Simulation summary

When 4H-germanium carbide is calculated with HSE06 hybrid DFT, the computed largest eigenvalue gap in the neighborhood of the Fermi level is 3.018 eV and the computed energy gap between occupied and unoccupied states is 3.018 eV.
When TiNbMoCu in F-43m is calculated with DFT (PBEsol), the mean density of states in a window of roughly ±0.4 eV centred on EF is 0.897 states/eV per atom.
When a neutral germanium monovacancy (next to 1 C) in Ge3Si8C in Cm (36-atom cell, μi = μi(pure element)) is calculated with r2SCAN meta-GGA, the formation energy E_f is 1.22 eV.
When In substituting for Ge (9-fold site) in LaNi6Ge4 in P-6m2 (1 in 12) is calculated with r2SCAN meta-GGA, the lattice parameter a is 6.819 Å, the unit-cell parameter c is 3.892 Å, the average of the 9 shortest interatomic distances from the doping site is 2.575 Å and the volume change per atom is 1.872 %.
When a neutral zinc-on-titanium antisite (next to 3 N) in Ti3ZnCN in P-3m1 (calculated in a cell of 48 atoms) is calculated with HSE06 hybrid DFT, the mean density of states in a window of roughly ±0.4 eV centred on EF is 0.311 states/eV per atom.
In the lab, NaAsS2 (P21/c) shows a band gap of 2.23 eV. When NaAsS2 in C2/c is calculated with HSE03, the computed bandgap is 1.91 eV.
We ran HSE06 hybrid DFT on the (110) surface of YHf4Ru5 in P4/mmm (6.9 Å film) (remark: doubtful: it includes the strain energy of another functional's geometry) and found that its E_surf is 2.55 J/m2.
We ran HSE06 hybrid DFT on Mn2NiAl3(110) in P4/mmm (5.9 Å thick film) and found that its mean density of states in a window of roughly ±0.2 eV centred on EF is 0.278 states/eV per atom and its maximum local spin moment is 4.188 Bohr magnetons.
When InAl4As3Sb2(010) in Cm (6.3 Å thick film) is calculated with rVV10, the computed bandgap is 0.35 eV.
We ran HSEsol on a cobalt-for-tungsten substitution in WAl5 in P6322 (doped with 25% cobalt) and found that its mean density of states in a window of roughly ±0.4 eV centred on EF is 0.253 states/eV per atom.
We ran DFT (PBEsol) on La5Cu4Zn(110) in P4/mmm (7.6 Å thick film) and found that its mean density of states in a window of roughly ±0.2 eV centred on EF is 1.115 states/eV per atom.
When Mg2ScZn(100) in I4/mmm (4.5 Å thick film) is calculated with HSE06 hybrid DFT, the workfunction is 3.61 eV.
We ran DFT (PBEsol) on a neutral selenium monovacancy (next to 6 Pb) in MgPb5S2Se4 in P-1 (36-atom cell, μi = μi(pure element)) (remark: doubtful) and found that its formation energy E_f is 2.03 eV.
When TiSn3S3Se5 in Pm is calculated with rVV10, the bulk modulus B is 35 GPa.
We ran DFT (PBEsol) on ZrNiAuAl in P-3m1 and found that its mean density of states in a window of roughly ±0.2 eV centred on EF is 0.496 states/eV per atom, its G_VRH is 69.29 GPa, its Young's modulus (Voigt–Reuss–Hill average) is 181.2 GPa, its C11 is 259.6 GPa, its C12 is 115.9 GPa and its C13 is 100.0 GPa.
We ran r²SCAN+rVV10 on Co3Pd(100) in I4/mmm (7.2 Å thick film) and found that its computed bandgap is 0.00 eV.
When a nanosheet of SnSe5 in C2/m (1-layer slab) is calculated with HSE06+D3, the conduction band minimum below the vacuum level is 5.00 eV.
We ran HSE06 hybrid DFT on Ca2Ti2SnO8 in C2/m and found that its formation energy from the elements is -2.93 eV/atom.
When Ta6RhPt5 in Immm is calculated with PET-OMat-S (machine-learned potential), the cell volume per atom is 16.3 Å3/atom.
When V3Ru4Zn in R-3m is calculated with HISS, the computed bandgap is 0.00 eV.
We ran AM05 on TaNbPd12Zn2 in I4/mmm and found that its mean density of states in a window of roughly ±0.4 eV centred on EF is 0.505 states/eV per atom.
When Heusler MnRu2Sn(110) (6.5 Å thick film) is calculated with HSE06 hybrid DFT (remark: not the ground state), the mean density of states in a window of roughly ±0.2 eV centred on EF is 0.436 states/eV per atom and the maximum local spin moment is 4.386 Bohr magnetons.
We ran PET-OMAD-S (machine-learned potential) on ZnCd3Ta2N6 in C2/m and found that its cell volume per atom is 12.0 Å3/atom.
When ordered Ba0.5Sr0.5Cl2(11-20) in R-3m (10.0 Å thick film) is calculated with BLYP, the computed smallest valence-to-conduction band gap at the same k-point is 4.689 eV.